First-principles data

At the PBEsol level, hexagonal BaZnOTe (space group P6_3mc) shows an elastic Debye temperature of 227.7 K.
At the PBEsol level, tetragonal Li2TlGaSe4 (space group I-4) (remark: without LO-TO splitting) shows a highest zone-center phonon frequency of 367 cm⁻¹.
According to PBEsol, orthorhombic CoPdNi4 (space group Cmmm) (+0.75% biaxial strain in the (001) plane) (remark: without LO-TO splitting) has a highest zone-center phonon frequency of 276 cm⁻¹.
At the LDA level, IrAl (space group P3m1) (on the lattice of NiAl) shows a density of states within about 0.2 eV of the Fermi level of 0.529 states/eV per atom.
According to optPBE-vdW, rhombohedral ScCuSe2 (space group R-3m) has a formation energy of -1.06 eV per atom.
At the LDA level, trigonal Hg2Sn4Se5Te (space group P3m1) shows a volume of 25.2 Å³ per atom.
According to HSE06+D3(BJ), α-SeO2 (-2% biaxial strain in the (001) plane) has a lowest optical phonon at the zone centre (negative if imaginary) of 44.91 cm⁻¹.
At the PET-OMAD-S (machine-learned potential) level, orthorhombic ScAlN2 (space group Cmmm) shows a shear modulus (Hill average) of 160.4 GPa, a Young's modulus (Hill average) of 386.8 GPa, a Poisson's ratio (Hill average) of 0.206, a longitudinal speed of sound in a polycrystal of 10.15 km/s, a transverse speed of sound in a polycrystal of 6.178 km/s and an elastic Debye temperature of 947.0 K.
At the LDA level, Sc2Ni2Ge (space group Immm) (+2% biaxial strain in the (010) plane) shows a volume of 15.1 Å³ per atom.
According to PBEsol, tetragonal Na2CdGeSe4 (space group I-42m) (remark: doubtful) has a static dielectric constant of 15.1.
According to LDA, Mo2Si (space group P-3m1) has a density of states within about 0.2 eV of the Fermi level of 0.640 states/eV per atom and a mean Fermi velocity of 5.658 10⁵ m/s.
At the r²SCAN+D3(BJ) level, 2H-CrS2 (space group P63/mmc) (+1.8% shear strain between [11-20] and [0001]) shows a lowest optical phonon at the zone centre (negative if imaginary) of 24.99 cm⁻¹.
According to SevenNet-l3i5 (machine-learned potential), orthorhombic ScCdGaAl (space group Pmmm) has a formation energy of -0.41 eV per atom.
According to r²SCAN+D3(BJ), triclinic Bi2In2SO5 (space group P1) (remark: doubtful: it includes the strain energy of another functional's geometry) has an energy of mixing from BiInO3 and BiInS3 in the R-3 structure of 54.21 meV/atom.
According to PBEsol, PdRh2 (space group Immm) has a bulk modulus of 263 GPa.
At the WC level, tetragonal MgPbSSe (space group P4/mmm) shows a volume of 24.2 Å³ per atom.
According to PET-OMAD-S (machine-learned potential), rhombohedral NaBiS2 (space group R-3m) has a volume of 29.9 Å³ per atom.
According to HSE06, orthorhombic Zr3PdAu5Al3 (space group Imm2) has a calculated band gap of 0.00 eV.
According to r²SCAN+rVV10, rhombohedral GeSb2S4 (space group R-3m) has a volume of 23.0 Å³ per atom.
At the r²SCAN+D4 level, hexagonal CsBaCO3F (space group P-6m2) shows a static dielectric constant of 8.0.
According to HSE06, orthorhombic MnPt2 (space group Immm) (remark: not the ground state) has a net magnetic moment of 1.58 μB per atom.
At the PBEsol level, tetragonal ZrNb2N (space group P4/nmm) shows a formation energy of -0.92 eV per atom.
According to TM, cubic BaCaAgBi (space group F-43m) has a formation energy of -0.56 eV per atom.
At the HSE06 level, tetragonal Ni2AuCu3 (space group P4/mmm) shows a lowest optical phonon at the zone centre (negative if imaginary) of 92.54 cm⁻¹.
According to r²SCAN, tetragonal CsBe4P3 (space group P4/mmm) (+2% uniaxial strain along [100], other dimensions held) (remark: doubtful) has a mean electronic relative permittivity of 7.321 and a long-wavelength refractive index (mean over directions) of 2.706.
At the HSE06 level, trigonal CsPbTlCl6 (space group P312) (-1% biaxial strain in the (11-20) plane) shows a calculated smallest direct gap of 3.154 eV.
At the r²SCAN level, tetragonal RhPdZnAl (space group P4mm) (-1.5% uniaxial strain along [110]) shows a volume of 13.5 Å³ per atom.
At the r²SCAN level, trigonal SnGe7 (space group P3m1) shows a lattice constant a of 4.086 Å, a lattice constant c of 13.45 Å, a density of 5.354 g/cm³ and a mean distance to the nearest neighbour of 2.484 Å.
At the PBEsol level, hexagonal HfTiNS (space group P6_3mc) shows an elastic constant C33 of 347.3 GPa, an elastic constant C44 of 151.1 GPa, a Poisson's ratio (Hill average) of 0.241, a longitudinal speed of sound in a polycrystal of 6.374 km/s, a transverse speed of sound in a polycrystal of 3.721 km/s and an elastic Debye temperature of 523.2 K.
In the lab, BiNbO4 (P-1) shows a volume of 13.55 Å³/atom (diffraction). At the HSE06 level, tetragonal BiNbO4 (space group I4_1/a) shows a volume of 13.4 Å³ per atom.
At the r²SCAN level, Al4As3Bi (space group Amm2) shows a hole mass (harmonic mean over directions) of 0.189 m_e, a shear modulus (Hill average) of 38.71 GPa, a Young's modulus (Hill average) of 97.01 GPa, a Poisson's ratio (Hill average) of 0.253 and a longitudinal speed of sound in a polycrystal of 5.101 km/s.
Measurements on MgSiO3 (Pbca) find a volume of 10.40 Å³/atom (diffraction). At the mBEEF level, MgSiO3 post-perovskite shows a volume of 8.1 Å³ per atom.